Within DFT (PBEsol), Ca2PCl (No. 156) (remark: doubtful) is found to have a hole eff. mass (directional harmonic avg.) of 1.181 mₑ.
lutetium phosphate (LuPO4) (No. 14) was studied in DFT (PBE), where its calculated minimum direct band gap equals 5.830 eV. As measured, LuPO4 (I41/amd) has a band gap of 8.27 eV (approximate).
Within PET-OMAD-S (machine-learned potential), Ge3SiO8 (No. 3) is found to have a volume per atom of 8.8 Å³ per atom.
CoBi2FeO6 (No. 12) was studied in PET-OMat-S (machine-learned potential), where its volume per atom equals 12.1 Å³ per atom.
Zn5S2SeTe2 (No. 119) was studied in DFT-LDA, where its frequency of the lowest Γ-point optical mode (negative values denote imaginary frequencies) equals 39.56 cm⁻¹.
TiNbGe2Si2 (No. 5) (+0.75% shear strain between [010] and [100]) was studied in DFT (PBEsol), where its density of states N(E) averaged over approximately EF ± 0.2 eV equals 0.280 states/eV per atom, its strain energy per atom equals 0.303 meV atom⁻¹ and its shear component of the stress tensor equals 0.876 GPa.
Within DFT (PBEsol), Ag3AsSe3 (No. 161) (at 3 GPa) is found to have a volume per atom of 20.6 Å³ per atom. When Ag3AsSe3 (R3c) at ambient pressure is measured, the volume is 23.06 Å³/atom (diffraction).
Within DFT (PBE), ZrTiN2O (No. 9) (-2% biaxial strain in the (001) plane) is found to have a length of lattice vector a of 8.907 angstrom, a lattice parameter b of 5.307 angstrom, a unit-cell parameter c of 5.801 angstrom, a density of 5.262 g/cm³, an average nearest-neighbor distance of 1.945 angstrom and a distance from oxygen to the closest atom in its first coordination shell of 1.975 angstrom.
Within DFT (PBEsol), A15 Nb3Sb (+2% biaxial strain in the (111) plane, other dimensions held) is found to have a density of states N(E) averaged over approximately EF ± 0.2 eV of 0.614 states/eV per atom, a strain energy per atom of 17.95 meV atom⁻¹ and an average in-plane stress (tensile positive) of 7.619 GPa.
tetragonal tungsten trioxide (No. 129) (-3% biaxial strain in the (001) plane) was studied in DFT (PBE) (remark: without LO-TO splitting), where its ω_max(Γ) equals 1107 cm⁻¹.
Within RPBE, CaAgPO4 (Cmcm) (remark: doubtful: it includes the strain energy of another functional's geometry) is found to have a formation enthalpy of -1.96 eV/atom.
Within DFT (PBE), MnAl3O6 (No. 146) is found to have a volume per atom of 9.2 Å³ per atom.